Calculated properties

Calculations on Ti₂LaKO₆ [Amm2, No. 38] with PBE yield a longest La–neighbour distance in the first coordination sphere of 3.005 Å.
Calculations on SiGe [I-4m2, No. 119] ((001) in-plane biaxial strain of -1.6%) with GFN1-xTB (tight binding) yield a total energy per atom referenced to zero strain of 4.626 meV/atom and an average in-plane stress (tensile positive) of -2.038 GPa.
With PBE+D3(BJ), we obtain for SnZnS₃ [R-3, No. 148] (lattice fixed to that of CdSnS₃) an average distance from each atom to its closest neighbor of 2.373 Å and an average Zn-site bond length (3 nearest neighbors) of 2.316 Å.
Calculations on GaInPSb [Pmm2, No. 25] with PBEsol yield a G_H of 30.06 GPa, a Young's modulus E in the Hill approximation of 76.80 GPa, a Poisson's ratio (Hill) of 0.278, an empirically predicted hardness H_V of 4.539 GPa, a longitudinal sound speed in the polycrystalline material of 4.326 km/s and a polycrystalline shear wave velocity of 2.401 km/s.
Calculations on SnHfSe₄ [P-4m2, No. 115] (external pressure of 1 GPa) with PBEsol yield a density of states within about 0.2 eV of the Fermi energy of 0.199 states/eV per atom.
Calculations on RbKSn2O3 [R-3m] (+1% biaxial strain in the (0001) plane, other dimensions held) with PBEsol yield a theoretical minimum vertical band gap of 0.963 eV.
With PBEsol, we obtain for NiCoMn₂ [P2/m, No. 10] ((001) in-plane biaxial strain of +1.2%) a unit-cell parameter a of 4.235 Å, a unit-cell edge length b of 2.452 Å, a lattice constant c of 4.233 Å, a crystal density of 9.119 g/cc, an average distance from each atom to its closest neighbor of 2.443 Å and a minimum first-shell distance around Co of 2.443 Å.
Calculations on InScY₂N₄ [R-3m, No. 166] with PET-MAD-S 1.6+D3(BJ) (machine-learned potential) yield an average volume per atom of 13.1 Å³ per atom.
With PBE, we obtain for Co3Ag2Cu [P3m1] (+1.6% biaxial strain in the (0001) plane) an average volume per atom of 13.8 Å³ per atom.
With optB88-vdW+U, we obtain for ZnMgSi₂O₆ [R3, No. 146] (remark: doubtful) a hole effective mass m_h* harmonically averaged over directions of 2.540 mₑ.
With RPBE, we obtain for In [I4/mmm, No. 139] (external pressure of 4 GPa) a density of states within about 0.2 eV of the Fermi energy of 0.442 states/eV per atom and an average band velocity magnitude at E_F of 15.08 10⁵ m/s.
With PBEsol, we obtain for NiPdGe₂ [Pmn2₁, No. 31] ((001) in-plane biaxial strain of +2.4%) an average volume per atom of 15.3 Å³ per atom.
With HSE03, we obtain for Cu₂AuI₃ [P3m1, No. 156] a theoretical minimum vertical band gap of 1.573 eV.
With PBE, we obtain for BiFePb₂O₆ [Fm-3m, No. 225] (external pressure of 7.5 GPa) (remark: not the ground state; doubtful: the k-mesh, or the interpolation on it, may be too coarse) a magnetic moment of 0.29 μB per atom.
With PBE+U, we obtain for Sn₄Cu₉Gd [I4/mcm, No. 140] a magnetic moment of 0.52 μB per atom.
Calculations on HgCd₂Te₃ [P3m1, No. 156] with PET-MAD-S 1.6 (machine-learned potential) yield a G_H of 8.73 GPa, a Young's modulus E in the Hill approximation of 24.32 GPa, a C11 of 54.47 GPa, a C12 of 31.31 GPa, a C13 of 26.96 GPa and a C33 of 59.37 GPa.
With MACE-MPA-0+D3(BJ) (machine-learned potential), we obtain for LaScAl2O6 [I-42m] a formation energy per atom of -3.45 eV atom⁻¹.
Calculations on Mo₂SSe₃ [P-3m1, No. 164] with PBE+D3(BJ) yield a unit-cell parameter a of 3.244 Å, a lattice constant c of 25.15 Å, a crystal density of 6.679 g/cc and an average distance from each atom to its closest neighbor of 2.486 Å.
With PBE, we obtain for a two-dimensional structure of GeSb₂Te₄ (under an in-plane biaxial strain of -1%) (remark: doubtful) an electron affinity (EA) of 4.08 eV.
With PET-OMat-S+D3(BJ) (machine-learned potential), we obtain for In₄Se₃S [R3m, No. 160] an average volume per atom of 28.5 Å³ per atom.
Calculations on CaCuO2 [P4/mmm] with LDA yield a density of states within about 0.2 eV of the Fermi energy of 0.173 states/eV per atom and an average band velocity magnitude at E_F of 6.749 10⁵ m/s.
With r2SCAN, we obtain for tetragonal Nb₅Ge₃ ((001) in-plane biaxial strain of -2%) a unit-cell parameter a of 6.549 Å, a lattice constant c of 12.22 Å, a crystal density of 8.646 g/cc, an average distance from each atom to its closest neighbor of 2.605 Å, a minimum first-shell distance around Nb of 2.552 Å and a longest Nb–neighbour distance in the first coordination sphere of 3.197 Å. When unstrained Nb5Ge3 (W5Si3 type, I4/mcm) is measured, a = 10.14, c = 5.15 Å (phase composition given as NbGe0.54) and the density is 8.55 g/cm³ (X-ray density).
With rVV10, we obtain for SnGeSe2 [Pmc21] (-4.5% uniaxial strain along [100]) an average volume per atom of 26.8 Å³ per atom.
With GFN1-xTB (tight binding), we obtain for fluorite-type NiSi₂ (-0.8% uniaxial strain parallel to [001]) an average volume per atom of 15.0 Å³ per atom. When unstrained NiSi2 (Fm-3m) is measured, the volume is 13.17 Å³/atom (diffraction).